First-principles data

When LiMgAs [F-43m] (+1.5% uniaxial strain along [001]) is calculated with GW (G0W0@PBE), the calculated smallest direct gap is 2.452 eV.
We ran HSE06@PBE on CaCl2-type Br2Ca (-1% uniaxial strain along [010]) and found that its calculated smallest direct gap is 5.971 eV.
We ran PBE0 on LiAlBr4 [P-4m2] and found that its calculated smallest direct gap is 2.326 eV.
When ottemannite S3Sn2 (+0.75% shear strain between [010] and [001]) is calculated with TASK, the calculated smallest direct gap is 1.094 eV.
When Pb2ZrTiO6 [Pmm2] is calculated with HSE06, the calculated smallest direct gap is 3.711 eV.
When a 2D sheet of S2Zr (+0.75% uniaxial strain along a shortest lattice vector) is calculated with PBE0@PBE, the calculated smallest direct gap is 3.493 eV.
We ran HSE06@PBE on CdS2Zn [P3m1] (-2.4% uniaxial strain along [0001]) and found that its calculated smallest direct gap is 2.545 eV.
We ran r2SCAN on Li2HfMoO6 [R3] and found that its calculated smallest direct gap is 3.543 eV.
When In2SSe [P-6m2] is calculated with LDA, the calculated smallest direct gap is 0.244 eV.
In the lab, unstrained MnTe (NiAs type, P63/mmc) shows a smallest direct gap of 1.3 eV (approximate). We ran r2SCAN on α-MnTe (-4.5% uniaxial strain along [0001], other dimensions held) and found that its calculated smallest direct gap is 0.953 eV.
When GeO8Si3 [Pmmm] is calculated with PBE0@PBE, the calculated smallest direct gap is 6.880 eV.
When HfO4Sn [P2_1/c] (+1% uniaxial strain along [001]) is calculated with HSE06@PBE, the calculated smallest direct gap is 4.334 eV.
We ran r2SCAN on smithsonite (ZnCO3) [R-3c] (at 15 GPa) and found that its calculated smallest direct gap is 5.236 eV.
When InY3Al2N6 [P3m1] is calculated with HSE06@PBE, the calculated smallest direct gap is 2.398 eV.
When BaO9Sn3Sr2 [P4/mmm] (+0.8% uniaxial strain along [110]) is calculated with r2SCAN, the calculated smallest direct gap is 2.575 eV.
Experiment gives MgO (rock salt, Fm-3m) a band gap of 7.83 eV. When MgO [P4_2/mnm] is calculated with RPBE, the calculated smallest direct gap is 3.766 eV.
As measured, ClLi (NaCl structure, Fm-3m) has a band gap of 9.4 eV. We ran GW (G0W0@PBE) on ClLi [P6_3mc] and found that its calculated smallest direct gap is 8.891 eV.
When β-AlLiO2 is calculated with r2SCAN, the calculated smallest direct gap is 6.072 eV.
When HfTiO4 [I-4m2] (+1.5% shear strain between [110] and [001]) is calculated with GW (G0W0@PBE) (remark: doubtful: the cells may differ in a second way, such as a distortion that only some of them made, so their differences needn't come from the stated change), the calculated smallest direct gap is 4.595 eV.
When LiH [Fm-3m] (+1% biaxial strain in the (001) plane) is calculated with HSE06@PBE, the calculated smallest direct gap is 3.959 eV.
In experiments on unstrained C2K2Pd (P-3m1), the smallest direct gap is 2.55 eV (powder, diffuse reflectance). When C2K2Pd [P-3m1] (on the lattice of Rb2PdC2) is calculated with HSE06@PBE, the calculated smallest direct gap is 2.195 eV.
When GeSi3 [P3m1] (-1.2% biaxial strain in the (0001) plane) is calculated with GLLB-SC, the calculated smallest direct gap is 1.323 eV.
Experimentally, unstrained BaO3Ti (Pm-3m) has a band gap of 3.41 eV (thermal gap from high-temperature equilibrium conductivity (above 600 C), conductivity minimum vs PO2). When cubic BaO3Ti (-0.75% biaxial strain in the (110) plane) is calculated with PBEsol, the calculated smallest direct gap is 1.812 eV.
When InN2Sc [Cm] is calculated with r2SCAN0, the calculated smallest direct gap is 3.463 eV.
We ran HSE03 on Mg2Pb3Se5 [I4/mmm] (+1.6% uniaxial strain along [100]) and found that its calculated smallest direct gap is 1.029 eV.
Measurements on unstrained Sb2Se3 (orthorhombic, Pnma) find a smallest direct gap of 1.17 eV (298 K). We ran HSE06@PBE on Sb2Se3 [Pnma] (+1.5% uniaxial strain along [010], other dimensions held) and found that its calculated smallest direct gap is 1.240 eV.
We ran PBE on TiSiC2 [Cm] (+1.2% biaxial strain in the (001) plane) and found that its calculated smallest direct gap is 0.996 eV.
When SnSSe [C2/m] is calculated with HSE06, the calculated smallest direct gap is 1.727 eV.
When Mg3S4Zn [C2/m] (+2.4% biaxial strain in the (010) plane) is calculated with LAK, the calculated smallest direct gap is 2.643 eV.
We ran PBEsol on LaYO3 [P3m1] (-0.75% uniaxial strain along [0001]) and found that its calculated smallest direct gap is 4.338 eV.
We ran GW (G0W0@PBE) on brucite H2MgO2 [P-3m1] and found that its calculated smallest direct gap is 7.590 eV.
When AlB3N4 [Imm2] (at 4.5 GPa) is calculated with GFN1-xTB (tight binding), the calculated smallest direct gap is 1.276 eV.